| crystal | symmetry | case | functional | remark | result | experimental value |
|---|---|---|---|---|---|---|
| cesium lead bromide Cs2PbBr4 | C2/m | - | HSE06 hybrid DFT | - | calculated smallest direct gap 3.904 eV | - |
| C16H8F6O6S2 | P-1 | at 1.5 GPa | HSE06+D3 | - | lattice constant a 5.683 Å; lattice constant b 8.314 Å; lattice constant c 9.395 Å; density 2.008 g/cm³; mean distance to the nearest neighbour 1.248 Å; shortest distance from H to its first shell of neighbours 1.078 Å | C16H8F6O6S2 (P-1): a = 5.801, b = 8.592, c = 9.705 Å (single crystal, 100 K, single-crystal X-ray diffraction, on the paper's own axes) |
| ordered Sn1.25Si0.75Pb | P3m1 | (11-20) plane strained biaxially by -1.5% | PET-OMat-S (machine-learned potential) | - | volume 33.8 Å³ per atom | - |
| Y2SSe2 | C2/m | - | AM05 | doubtful | mean electron mass 0.38 electron masses | - |
| Ti9O17 | P-1 | +2% biaxial strain in the (010) plane | GFN1-xTB (tight binding) | - | density of states within about 0.4 eV of the Fermi level 0.915 states/eV per atom; energy relative to the unstrained cell 5.934 meV/atom; mean in-plane stress, positive in tension 4.760 GPa | - |
| GST124 (GeSb2Te4) | R3m | -1.2% uniaxial strain parallel to [11-20] | r2SCAN+rVV10 | - | volume 31.4 Å³ per atom | - |
| Nb6Cr8Co8Ge7 | Fm-3m | - | DFT (PBE) | - | net moment 0.09 μB per atom | - |
| Ga7N5P2 | I-4m2 | -1% uniaxial strain parallel to [001] | r2SCAN meta-GGA | - | mean transverse strain 0.345 % | - |
| strontium metaniobate (SrNb2O6) | P-31m | - | mBJ | - | calculated band gap 4.62 eV | SrNb2O6 (P21/c): band gap = 4.18 eV (powder, UV-vis diffuse reflectance absorption edge) |
| titanium diselenide (TiSe2) | P6_3mc | - | r2SCAN+D3(BJ) | - | calculated band gap 0.00 eV | TiSe2 (1T, normal state (1x1x1), P-3m1): band gap = 0.07 eV (300 K, earlier equilibrium experiments) |
| CuAl3P2Se2 | P-4m2 | - | vdW-DF-cx | - | volume 21.5 Å³ per atom | - |
| C18H8O4 | P2_1/c | - | r2SCAN+D3(BJ) | - | mean electron mass 1.71 electron masses | - |
| Mg4Pd3In | P4/mmm | - | HSE06 hybrid DFT | doubtful: it includes the strain energy of another functional's geometry | energy of formation -0.68 eV per atom | - |
| barium germanide Ba3Ge4 | Cmmm | (001) plane strained biaxially by -1% | r2SCAN meta-GGA | - | volume 31.2 Å³ per atom | unstrained Ba3Ge4 (Cmmm): volume = 31.12 Å³/atom (diffraction) |
| HfPdFeGa intermetallic | I-4m2 | [001], [110] shear strain component = +3.6% | HSE06 hybrid DFT | - | density of states within about 0.4 eV of the Fermi level 0.250 states/eV per atom; largest spin moment on one atom 2.763 μB | - |
| Mn5B2 | C2/c | +1% uniaxial strain along [010] | HSE12s | - | calculated band gap 0.00 eV | - |
| Sn2Mn3S3Se2 | R3m | - | TASK | - | density of states within about 0.2 eV of the Fermi level 0.197 states/eV per atom; spin polarisation near the Fermi level -5.94 %; largest spin moment on one atom 4.490 μB | - |
| lithium neptunium sulfide Li3NpS4 | Fmmm | - | DFT (PBEsol) | - | volume 17.8 Å³ per atom | - |
| barium titanium tantalum oxide Ba2TiTaO6 | Fm-3m | pressure: 4.5 GPa | r2SCAN-L | - | density of states within about 0.2 eV of the Fermi level 0.225 states/eV per atom | - |
| calcium magnesium titanium oxide CaMgTi4O8 | Amm2 | - | HSE06 hybrid DFT | - | volume 10.2 Å³ per atom | - |
| Fr4Mg2TeSe3 | Cm | - | mTASK | - | mean electron mass 0.29 electron masses | - |
| Fe3Pt2Ni5 intermetallic | P4/mmm | - | r2SCAN meta-GGA | - | net moment 1.27 μB per atom | - |
| vanadium boride V3B4 | Immm | - | DFT (PBEsol) | - | volume 8.3 Å³ per atom | volume = 8.62 Å³/atom (295 K, diffraction) |
| gallium aluminum antimonide Ga5Al2Sb7 | I-4m2 | - | r2SCAN meta-GGA | - | energy of formation -0.24 eV per atom | - |